Simulation summary

1. tetragonal ordered Ba₀.₅Sr₀.₅Cl₂ (P4/mmm, No. 123): DFT (LDA) formation energy from the elements -3.05 eV per atom
2. tetragonal ordered In₀.₁₂₅Al₀.₈₇₅N (P4/mmm, No. 123): MS2 (remark: doubtful: it includes the strain energy of another functional's geometry) formation energy from the elements -1.10 eV per atom
3. rhombohedral LaMg₂SbO₆ (R3̄, No. 148): DFT-PBE formation energy from the elements -2.32 eV per atom
4. hexagonal InLiC₁₂ (P6/mmm, No. 191): DFT-r2SCAN formation energy from the elements -0.03 eV per atom
5. cubic ordered In₀.₅Ga₀.₅ (Pm3̄m, No. 221): SevenNet-0 (machine-learned potential) formation energy from the elements 0.06 eV per atom
6. orthorhombic HMnSe₂ (Cmcm, No. 63): DFT (LDA) formation energy from the elements -0.26 eV per atom
7. tetragonal ZrEuS₂F₂ (P4mm, No. 99): DFT-PBEsol formation energy from the elements -2.65 eV per atom
8. trigonal AlScAs₂ (P3m1, No. 156): DFT (LDA) formation energy from the elements -0.62 eV per atom
9. monoclinic WO₃ (P2₁/c, No. 14): DFT-PBE formation energy from the elements -2.17 eV per atom [measured: formation enthalpy -842.9 kJ/mol, or -2.184 eV/atom]
10. LaYTi2O6 (P4/mmm): MS2 (remark: doubtful: it includes the strain energy of another functional's geometry) formation energy from the elements -3.27 eV per atom
11. trigonal NbLiO₃, R3c before relaxation: DFT-PBE formation energy from the elements -2.56 eV per atom [measured: formation enthalpy -1338 kJ/mol]
12. tetragonal SnHf₂Sr₃O₉ (P4/mmm, No. 123): MACE-MPA-0 (machine-learned potential) formation energy from the elements -3.13 eV per atom
13. In3GaP4 (Cm): PET-OMat-S (machine-learned potential) formation energy from the elements -0.26 eV per atom
14. trigonal In₂O₃ (P3̄m1, No. 164): MACE-MPA-0 (machine-learned potential) formation energy from the elements -1.58 eV per atom [measured: In2O3 (Ia-3): formation enthalpy -925.8 kJ/mol (298 K, Kubaschewski thermochemical tables)]
15. monoclinic In₆Te₂Se₃S (Cm, No. 8): r2SCAN+rVV10 (remark: doubtful: it includes the strain energy of another functional's geometry) formation energy from the elements -0.58 eV per atom
16. trigonal In₆P₅As (P3m1, No. 156): PBEsol+D3 formation energy from the elements -0.21 eV per atom
17. rhombohedral GeGa₂Se₂Te₂ (R3̄m, No. 166): DFT (LDA) formation energy from the elements -0.15 eV per atom
18. rhombohedral Au₂Li₇N₃ (R3̄m, No. 166): DFT-PBE formation energy from the elements -0.34 eV per atom
19. Ga8Te2Se3S3 (P3m1): PBE+D3(BJ) formation energy from the elements -0.53 eV per atom
20. trigonal WZr₂SnS₈ (P3m1, No. 156): DFT (LDA) formation energy from the elements -1.19 eV per atom
21. hexagonal Pb₂Mo (P6₂22, No. 180): PET-OMat-S (machine-learned potential) formation energy from the elements 0.74 eV per atom
22. trigonal SnCoLi₂ (P3̄m1, No. 164): DFT-PBE formation energy from the elements -0.09 eV per atom
23. orthorhombic Al₄RhNi₂Co (Fmm2, No. 42): DFT (LDA) (remark: doubtful: it includes the strain energy of another functional's geometry) formation energy from the elements -0.78 eV per atom
24. Sn2SSe3 (P3m1): PBE+D3(BJ) formation energy from the elements -0.41 eV per atom
25. monoclinic ordered PdGe₀.₅Si₀.₅ (P2₁/m, No. 11): DFT-PBEsol formation energy from the elements -0.56 eV per atom
26. rhombohedral CrNb₂HfC₄ (R3m, No. 160): DFT (LDA) (remark: doubtful: it includes the strain energy of another functional's geometry) formation energy from the elements -0.52 eV per atom
27. orthorhombic ordered Hf₀.₂₅Zr₀.₅Ti₀.₂₅N (Pmm2, No. 25): MACE-MPA-0 (machine-learned potential) formation energy from the elements -1.75 eV per atom
28. hexagonal Mo₃Nb₂HfN₆ (P6̄m2, No. 187), P6̄m2 ordered phase, 17% dissimilar pairs: DFT-PBE (remark: doubtful: it includes the strain energy of another functional's geometry) formation energy from the elements -0.77 eV per atom
29. β-H₂CoO₂: rev-vdW-DF2 formation energy from the elements -0.86 eV per atom [measured: formation enthalpy -539.7 kJ/mol (298 K)]
30. ScNbO4 (Cmmm): SevenNet-0 (machine-learned potential) formation energy from the elements -3.00 eV per atom
31. trigonal In₂GaN₃ (P3̄m1, No. 164): PET-OMAD-S (machine-learned potential) formation energy from the elements 0.09 eV per atom
32. Al4PAs3 (R3m): PBE+D3(BJ) (remark: doubtful: it includes the strain energy of another functional's geometry) formation energy from the elements -0.45 eV per atom